Calculated properties

| compound | symmetry | case | theory | mean atomic volume [Å3/atom] | experimental value |
|---|---|---|---|---|---|
| SrHf₂CoP₄ | R3m, #160 | - | r2SCAN | 19 | - |
| Zn3InAsTe3 | Pmm2 | - | r²SCAN+rVV10 | 28 | - |
| Sr₃MnO₅ | P4/mmm, #123 | - | r²SCAN+U | 14 | - |
| ZrSnO3 | P21/c | - | r²SCAN+rVV10 | 14 | - |
| MoGa4 | Cmmm | - | r2SCAN | 18 | - |
| Bi₂ZnZrO₆ | P2₁/c, #14 | - | r²SCAN+rVV10 | 13 | - |
| ZnHfRuO6 | P-421m | - | r²SCAN+rVV10 | 11 | - |
| GeTcO₄ | P2₁/c, #14 | - | HSE06 | 10 | - |
| Bi₂FeTe₅ | P3̄m1, #164 | - | r²SCAN+rVV10 | 34 | - |
| PbF₂ | I4₁/amd, #141 | - | r2SCAN | 23 | PbF2 (Fm-3m): volume 18.02 Å³/atom (diffraction) |
| CrSn₃P₄ | C2/m, #12 | - | r²SCAN+rVV10 | 22 | - |
| pyrochlore Bi₂Zr₂O₇ | - | - | r2SCAN | 14 | - |
| BaAg2MnO6 | P1 | - | r2SCAN | 15 | - |
| OsSbSe | Pbca | - | r²SCAN+rVV10 | 20 | - |
| AgZnAlO3 | P3 | - | r2SCAN | 11 | - |
| Gd₂Ni₂O₅ | P1̄, #2 | - | r²SCAN+U | 13 | - |
| MoNi₂ZnP₃ | P3, #143 | - | r²SCAN+rVV10 | 13 | - |
| MgPd6Ga8 | R-3 | - | r2SCAN | 16 | - |
| K₂Ta₃Br₉ | C2/m, #12 | - | HSEsol | 30 | - |
| MnAl₂VSe₅ | P3m1, #156 | - | r2SCAN | 23 | - |
| Ta₂SiO₇ | Cmmm, #65 | - | r²SCAN+rVV10 | 11 | - |
| Sc₂WN₄ | P6̄m2, #187 | - | r2SCAN | 11 | - |
| alpha-MnSe | - | - | r²SCAN+rVV10 | 20 | volume 20.66 Å³/atom (diffraction) |
| YBiSnO6 | P21/c | - | r²SCAN+rVV10 | 13 | - |
| WSe₂ | Pnma, #62 | - | r2SCAN | 23 | WSe2 (P63/mmc): volume 20.26 Å³/atom (diffraction) |
| eta-Mo₃Mn₃C | - | - | r2SCAN | 13 | - |
| arsenolite (As₄O₆) | - | - | r2SCAN | 18 | volume 16.98 Å³/atom (diffraction) |
| NiAu2As2 | P21/c | - | r²SCAN+rVV10 | 18 | - |
| Y₂AgV₉S₁₈ | C2/m, #12 | - | r2SCAN | 20 | - |
| Zr₂CrSi₂ | P4/mbm, #127 | - | r2SCAN | 17 | - |
| YC | I4/mmm | no spin | r²SCAN+rVV10 | 18 | - |
| Y2TaTe5 | P-1 | - | r²SCAN+rVV10 | 32 | - |